First-principles data

Within GFN1-xTB (tight binding), MoS2Se2W [P-6m2, No. 187] ((0001)-plane biaxial strain: -3.6%, cell clamped out of plane) (remark: doubtful: it relaxed to a cell whose proportions differ from the given one's by over 8%) is found to have a lowest optical phonon at the zone centre (negative if imaginary) of 26.77 cm⁻¹. L12 Fe3Al [Pm-3m] was studied in r2SCAN, where its lowest optical phonon at the zone centre (negative if imaginary) equals 245.2 cm⁻¹. 2H-niobium disulphide [P63/mmc, No. 194] (2 GPa) was studied in GFN1-xTB (tight binding), where its lowest optical phonon at the zone centre (negative if imaginary) equals -51.46 cm⁻¹. Within PET-MAD-S 1.6 (machine-learned potential), YAl2InN4 [I-4m2] is found to have a lowest optical phonon at the zone centre (negative if imaginary) of -300.3 cm⁻¹. Within r2SCAN, Ga2N3Y [Cmcm, No. 63] is found to have a lowest optical phonon at the zone centre (negative if imaginary) of -293.3 cm⁻¹. Ge3PbSSe3 [R3m, No. 160] was studied in SevenNet-0 (machine-learned potential) (remark: doubtful: it relaxed to a cell whose proportions differ from the given one's by over 8%), where its lowest optical phonon at the zone centre (negative if imaginary) equals 15.66 cm⁻¹. CdMnSe2 [P3m1] was studied in PBE, where its lowest optical phonon at the zone centre (negative if imaginary) equals 41.79 cm⁻¹. Within PET-OMat-S (machine-learned potential), Al3GaN2P2 [Pm, No. 6] is found to have a lowest optical phonon at the zone centre (negative if imaginary) of 119.5 cm⁻¹. INaO4 [I41/a, No. 88] (uniaxially strained by -1.2% along [110]) was studied in CHGNet 0.3.0 (machine-learned potential), where its lowest optical phonon at the zone centre (negative if imaginary) equals 65.32 cm⁻¹. Within PBEsol, S2SeTeZn4 [Pmm2, No. 25] (-2% (010) biaxial strain) is found to have a lowest optical phonon at the zone centre (negative if imaginary) of 38.10 cm⁻¹. BeCaS4 [P21/c, No. 14] was studied in PET-MAD-S 1.6 (machine-learned potential), where its lowest optical phonon at the zone centre (negative if imaginary) equals -251.9 cm⁻¹. Within PBEsol, HgY [Pm-3m, No. 221] (-2% (001) biaxial strain) (remark: doubtful: differences from other cells or methods may come from unequal k-meshes, smearings or other settings) is found to have a lowest optical phonon at the zone centre (negative if imaginary) of 104.4 cm⁻¹. In8LaMn4 [I4/mmm, No. 139] was studied in PET-OMat-S (machine-learned potential), where its lowest optical phonon at the zone centre (negative if imaginary) equals 68.51 cm⁻¹. GeNbO16Zr6 [C2, No. 5] was studied in MACE-MPA-0 (machine-learned potential), where its lowest optical phonon at the zone centre (negative if imaginary) equals 65.08 cm⁻¹. NiRuSi4 [P4/mmm, No. 123] was studied in PBEsol, where its lowest optical phonon at the zone centre (negative if imaginary) equals 132.3 cm⁻¹. Within SevenNet-0 (machine-learned potential), HgSTeZn [R3m, No. 160] is found to have a lowest optical phonon at the zone centre (negative if imaginary) of 41.77 cm⁻¹. barium zinc fluoride [Cmc21, No. 36] was studied in PBEsol, where its lowest optical phonon at the zone centre (negative if imaginary) equals 49.45 cm⁻¹, its mean electronic relative permittivity equals 2.567 and its long-wavelength refractive index (mean over directions) equals 1.602. When it is measured, the refractive index is 1.499 (at 1060 nm, least principal value). ThGeO4 [I41/amd] (-3% uniaxial strain along [100]) was studied in PBEsol, where its lowest optical phonon at the zone centre (negative if imaginary) equals 75.45 cm⁻¹, its mean electronic relative permittivity equals 4.054 and its long-wavelength refractive index (mean over directions) equals 2.014. Measurements on unstrained ThGeO4 (I41/amd) find a refractive index of 1.954 (at 589 nm, along c, polarizing microscope). Within PET-OMAD-S (machine-learned potential), BGaN2 [R3m, No. 160] is found to have a lowest optical phonon at the zone centre (negative if imaginary) of 260.7 cm⁻¹. CoCu4Ru [P4/mmm, No. 123] was studied in SevenNet-0 (machine-learned potential) (remark: doubtful: it relaxed to a cell whose proportions differ from the given one's by over 8%), where its lowest optical phonon at the zone centre (negative if imaginary) equals 95.27 cm⁻¹. Within PET-OMat-S (machine-learned potential), IrNiPd2Si2 [P3m1, No. 156] is found to have a lowest optical phonon at the zone centre (negative if imaginary) of 100.3 cm⁻¹. beta-molybdenum disilicide [P6222, No. 180] ((0001)-plane biaxial strain: +3%, cell clamped out of plane) was studied in r2SCAN, where its lowest optical phonon at the zone centre (negative if imaginary) equals 193.3 cm⁻¹. cesium silver indium chloride double perovskite was studied in PBE, where its lowest optical phonon at the zone centre (negative if imaginary) equals 32.65 cm⁻¹ and its birefringence (extraordinary less ordinary index) equals 0.000. Within WC, NiCu2Al [F-43m] (at 6 GPa) is found to have a lowest optical phonon at the zone centre (negative if imaginary) of 185.2 cm⁻¹.